Simulation summary

ordered Hg0.5Mg0.5C2N2S2 (space group I-4, no. 82) by HSE06 => average electron effective mass 1.76 m_0
ordered Ga0.25Al0.75N (space group R3m, no. 160), P = 4 GPa by evGW0@PBEsol => theoretical electronic band gap 4.25 eV [experiment: Ga0.25Al0.75N (alloy, wurtzite, P63mc): band gap 5.25 eV (film, 300 K, deep-UV photoluminescence)]
chlorine monofluoride (space group P21/c, no. 14), P = 6 GPa by HSE06+D3 => lowest q = 0 optical phonon frequency ν_opt (minus sign if imaginary) 85.30 cm^-1
ordered TiSSe0.5Te0.5 (space group P3m1, no. 156) by rVV10 => formation energy per atom -1.14 eV atom⁻¹
TaLaBa2O6 (space group R-3, no. 148), ε_biax = -1% in the (0001) plane by PBEsol => lowest q = 0 optical phonon frequency ν_opt (minus sign if imaginary) -38.04 cm^-1, average high-frequency dielectric constant 4.736, mean long-wavelength refractive index 2.176, birefringence (n_e − n_o) -0.029
AlHgSeI (space group P3m1, no. 156) by r²SCAN => harmonic average of the effective mass of holes over crystal directions 0.684 m_0
ordered NaLaSe1.5S0.5 (space group Cm, no. 8) by PBEsol => formation energy per atom -1.76 eV atom⁻¹
SnMnNa2STe3 (space group Cm, no. 8) by HSE06 => theoretical electronic band gap 0.00 eV
TiIn2F6 (space group C2/m, no. 12), +3% [001]/[010] shear strain by PBEsol (remark: doubtful) => theoretical minimum direct band gap 1.698 eV
ordered BeSe0.4Te0.6 (space group I-4m2, no. 119), P = 6 GPa by r²SCAN => volume 18.9 Å³ per atom
Zn4W2Ti3Sc3 (space group I4/mmm, no. 139) by r2SCAN+D3(BJ)-ATM => formation energy per atom -0.12 eV atom⁻¹
ordered Sn0.5Ge2.5Pb (space group R3m, no. 160) by r2SCAN+SOC => volume 29.2 Å³ per atom
CaTeF6 (space group C2/m) by PBEsol (remark: doubtful) => harmonic average of the effective mass of holes over crystal directions 1.338 m_0
KLaSnF6 (space group P3) by HSE06 => theoretical minimum direct band gap 5.371 eV, harmonic average of the effective mass of holes over crystal directions 2.496 m_0, G_VRH 19.73 GPa, VRH-averaged elastic modulus E 51.02 GPa, C11 59.15 GPa, C12 28.00 GPa
SnAgCsCl6 (space group P312, no. 149) by r²SCAN (remark: without LO-TO splitting) => ω_max(Γ) 296 cm^-1
Ta2Nb2CN2 (space group Imm2, no. 44) by r²SCAN => λ_ep 1.049, electron mean free path λ (300 K) 2.745 nm
ordered NaAlS0.5Te0.5Se (space group C2, no. 5), in the Ag2Al2STeSe2 lattice by r²SCAN => lowest q = 0 optical phonon frequency ν_opt (minus sign if imaginary) 40.48 cm^-1, average high-frequency dielectric constant 4.462, mean long-wavelength refractive index 2.112
Zr5HfMg3N3 (space group Cm, no. 8) by HSE06 => electronic DOS in a window of about ±0.4 eV centered on the Fermi energy 0.427 states/eV per atom
InIr2Y2 (space group Immm, no. 71) by MS-PBEl => volume 21.5 Å³ per atom
PbCd4S4Se (space group R3m, no. 160) by optB86b-vdW (remark: doubtful: it includes the strain energy of another functional's geometry) => formation energy per atom -0.60 eV atom⁻¹
Mg3Hf5Zr (space group Cm) by PET-OMAD-S (machine-learned potential) => volume 22.1 Å³ per atom
NiCo2YB (space group P4/mmm, no. 123) by HISS => ν (Hill average) 0.303, longitudinal sound velocity v_l (polycrystalline) 6.279 km/s, polycrystalline transverse sound velocity 3.336 km/s, Θ_D (elastic) 486.6 K
Pt2IBr3 (space group P1), -2% biaxial strain in the (001) plane by PBEsol => E_strain 1.489 meV/atom, average in-plane normal stress (+ tensile, − compressive) -0.439 GPa
Ag2AuTlTiSe4 (space group P-42m) by MACE-MPA-0 (machine-learned potential) => C11 40.39 GPa, C12 27.18 GPa, C13 27.46 GPa, C33 41.07 GPa, C44 -10.07 GPa